ScSi2 (space group Cmcm) by MACE-MPA-0 (machine-learned potential) => average volume per atom 17 A^3/atom; vs experimental value: ScSi2 (P6/mmm): volume 14.97 Å³/atom (diffraction)
In2TlAl2Sb5 (space group Imm2) by r²SCAN => average volume per atom 33 A^3/atom
Bi2InTe (space group P-1) by PET-OMat-S (machine-learned potential) => average volume per atom 35 A^3/atom
AlGa3P2As2 (space group Pmm2), at p = 1 GPa by GGA-PBEsol => average volume per atom 21 A^3/atom
Al4NAs3 (space group Pmm2) by HSE03 => average volume per atom 19 A^3/atom
In3Hg2Cu3Te8 (space group P-4) by SevenNet-l3i5 (machine-learned potential) => average volume per atom 33 A^3/atom
La2GaSn (space group Amm2) by r²SCAN => average volume per atom 30 A^3/atom
ordered Si0.1Ge0.9 (space group I-4m2), uniaxial strain ∥ [110]: +0.8% by r²SCAN0 => average volume per atom 22 A^3/atom
Ta4TiHf3Ge4 (space group I4mm) by GGA-PBEsol => average volume per atom 18 A^3/atom
Tl3AsO4 (space group P63) by SevenNet-0 (machine-learned potential) => average volume per atom 24 A^3/atom
RuW3 (space group Immm) by optPBE-vdW => average volume per atom 16 A^3/atom
TlMoHf2 (space group Cmmm) by HSE03 => average volume per atom 20 A^3/atom
ZrTi3Si4 (space group Cm), +2% uniaxial strain along [100] by r²SCAN+D3(BJ) => average volume per atom 15 A^3/atom
AlGa2SbAs2 (space group Cm) by PET-OMat-S (machine-learned potential) => average volume per atom 26 A^3/atom
TlK2CsF4 (space group Cm) by GGA-PBEsol => average volume per atom 22 A^3/atom
InLaMg2Si (space group I4mm) by optB88-vdW => average volume per atom 24 A^3/atom
Mg2SrP2 (space group P-3m1) by GGA-PBEsol => average volume per atom 23 A^3/atom
Bi2AuRuO6 (space group R3) by HSEsol (remark: doubtful) => average volume per atom 14 A^3/atom
CaMg3H4As4 (space group P2) by MACE-MPA-0 (machine-learned potential) => average volume per atom 19 A^3/atom
SnNiZr (space group P63mc) by AM05 => average volume per atom 18 A^3/atom; vs experimental value: SnNiZr (F-43m): volume 18.91 Å³/atom (diffraction)
hexagonal Mn3Ge (space group P63/mmc), -1.5% uniaxial strain along [0001] by MACE-MPA-0 (machine-learned potential) => average volume per atom 12 A^3/atom
ordered Hg0.2Zn0.8Te (space group R3m), uniaxial strain ∥ [1-100]: +1.5% by HSE => average volume per atom 30 A^3/atom
Cd2HgS2Te (space group P3m1) by PET-OMAD-S (machine-learned potential) => average volume per atom 28 A^3/atom
ScLaO2Te (space group I4mm) by HSE => average volume per atom 19 A^3/atom
ordered Sc2Se0.5Te2.5 (space group R-3m) by LDA => average volume per atom 27 A^3/atom
Al2CuTi (space group P4/mmm) by EAM (force field) (remark: doubtful: it relaxed to a cell whose proportions differ from the given one's by over 8%) => average volume per atom 16 A^3/atom
Zr2Ta3Al (space group Cmmm) by r²SCAN => average volume per atom 19 A^3/atom
Zr2PdAu3 (space group P4mm) by HSE => average volume per atom 18 A^3/atom
TeSeO6 (space group Pnn2) by GGA-PBEsol => average volume per atom 12 A^3/atom
ordered Mg0.75Cd0.25Se (space group P-43m) by GGA-PBEsol => average volume per atom 27 A^3/atom
InGa4AlSb6 (space group P3m1), -3% uniaxial strain along [11-20] by r²SCAN => average volume per atom 29 A^3/atom
YNiCu (space group P-6m2) by r²SCAN => average volume per atom 18 A^3/atom